compound, space group, system, method, computed smallest direct gap [eV], measured
tetragonal RbClF, "I4/mmm, no. 139", -, r²SCAN, 3.415, -
monoclinic SiO₂, "C2, no. 5", "under biaxial strain of -2.4% in the (010) plane, other dimensions fixed", PBEsol, 5.755, "unstrained SiO2 (P42/mnm): optical gap = 8.75 eV (single crystal, 290 K, optical absorption threshold)"
tetragonal InGaN₂, "I4̄2d, no. 122", -, PBEsol, 0.448, "In0.5Ga0.5N (alloy, wurtzite, P63mc): band gap = 1.75 eV (film, 295 K, optical absorption)"
tetragonal LiCd₂AlSe₄, "I4̄, no. 82", P = 2 GPa, WC, 1.679, -